Calculated properties

crystal, space group, system, theory, remark, calculated bandgap [eV], experiment
monoclinic ordered Sn0.2Ge0.7Si0.1, Cm, -, LDA+SOC, -, 0.00, -
tetragonal AlGaGe2Sr, I-4m2, -, HSE06, -, 0.00, -
orthorhombic ordered BaSe0.25Te0.75, Pmmm, -, HSE06, -, 2.36, -
tetragonal Ba2IrNZn, P4/mmm, -1% uniaxial strain along [110], HISS, -, 0.00, -
trigonal CSiSn6, P3m1, -0.75% biaxial strain in the (0001) plane, LDA, -, 0.00, -
CdBeSSe, Cm, -, DD-RSH-CAM, -, 2.87, -
SiSSe, Ima2, -, B1WC, -, 3.54, -
tetragonal Hf5Ni, P4/mmm, -, LDA, -, 0.00, -
orthorhombic AgBC4N2P2, Cmm2, -, r²SCAN+D3(BJ), -, 3.55, -
Nb5Ga, Cmmm, -, r²SCAN+SOC, -, 0.00, -
orthorhombic AlAuZr, Amm2, -, HSEsol, -, 0.00, -
IrNi2Ag, R-3m, -, HSE06, -, 0.00, -
tetragonal Al2GeN4Zn, I-42m, -, DD-RSH-CAM, -, 4.95, -
orthorhombic Ag2Bi2F4SSe, Amm2, -, GW (G₀W₀@r²SCAN), -, 3.44, -
monoclinic Nb3O10V, Pm, -, r²SCAN+D3(BJ)-ATM, -, 2.22, -
tetragonal Au4BrClRb6, I4/mmm, -, DD-RSH-CAM, -, 1.78, -
trigonal MgSe3TeZn3, P3m1, -, r2SCAN, -, 1.11, -
monoclinic As3BiCd2Pb2, C2, on the lattice of Cd2Sn2BiAs3, r²SCAN+rVV10, -, 0.00, -
rhombohedral BaIr2Ru, R3m, on the lattice of BaIr2Ni, HISS, -, 0.00, -
tetragonal Al3InP2Sb2, P-4m2, -, r²SCANh+SOC, -, 1.68, -
cubic Co3Mn, Pm-3m, -, PBEsol+DMFT, -, 0.00, -
Li3Ag2HgAt6, P31m, -, rev-vdW-DF2, -, 0.00, -
tetragonal AlCu4InSc6, I4/mmm, -, HSE06, -, 0.00, -
tetragonal CCaLa2Sn, P4/mmm, -, vdW-DF-C09, -, 0.00, -
tetragonal Ag2BInS4, I-4, on the lattice of Ag2GaBS4, r2SCAN, -, 1.77, -
orthorhombic InSbSe3, Cmc2_1, -, GW (G₀W₀@HSE06), -, 0.80, InSbSe3 (Pnma): band gap 0.92 eV (optical measurement)
tetragonal In2LuSc, P4/mmm, -, optPBE-vdW, -, 0.00, -
trigonal S4Se2Ti2Zr, P3m1, on the lattice of Hf2ZrS4Se2, rVV10, doubtful: the gap is so narrow that the bands may be crossed or inverted, 0.14, -
BiSbTe5, Cm, -2% uniaxial strain along [010], r²SCAN+rVV10+SOC, -, 0.36, -
trigonal La4O9Sc2, P-3m1, on the lattice of La4Y2O9, HSE06, -, 4.60, -
tetragonal BaN2Zr, I-42d, -, LDA (VWN), -, 2.08, "BaN2Zr (P4/nmm): band gap 1.97 eV (polycrystal, optical absorption edge)"
LiVF6, C2/m, "+2.4% uniaxial strain along [001], other dimensions held", Hartree-Fock, -, 14.88, -